First-principles data

At the r²SCAN level, a neutral oxygen-site vacancy (V_O) in Gd1 Ni7 O12 (No. 204) (in the oxygen-rich limit) shows a formation enthalpy of 2.17 eV. At the r²SCAN level, Lu5 Si3 (No. 193) shows a volume per atom of 22.2 Å3/atom. As measured, it has a volume of 22.35 Å³/atom (diffraction). According to r²SCAN, a (112) slab of Au1 Cu1 Sn1 (No. 139) has a WF of 4.54 eV. At the r²SCAN level, a (001) slab of Ag1 Cu3 (No. 129) shows a r²SCAN adsorption energy of H of 0.23 eV, a CH₃ adsorption energy (r2SCAN) of 1.38 eV and a r²SCAN adsorption energy difference ΔE_H − ΔE_CH₃ of -1.16 eV. According to r2SCAN+rVV10, RbAlSi3O8 (P-1) has a K0 of 64 GPa. According to r²SCAN, Ag1 F6 Sn1 (No. 2) has a formation energy from the elements of -2.17 eV per atom. At the HSE level, Ca4GdO(BO3)3 (Cm) shows a maximum magnetic moment on an individual atom of 6.85 μ_B, a saturation magnetization of 0.00 T and an energetic preference for ferromagnetism over the lowest-lying alternative ordering of -1 meV per magnetic atom. According to r²SCAN, LuNiRu (Imma) has a volume per atom of 15.7 Å3/atom. At the G0W0 with spin-orbit coupling level, In1 Nb1 O4 (No. 12) shows a calculated band gap of 5.56 eV. At the r²SCAN level, Y3BiS6 (P21/m) shows a total magnetic moment per atom of 0.00 Bohr magnetons per atom. According to r²SCAN, Cr1 O1 (No. 131) has a formation energy from the elements of -1.95 eV per atom. At the r²SCAN level, Ac2HgCd (Fm-3m) shows a volume per atom of 33.2 Å3/atom.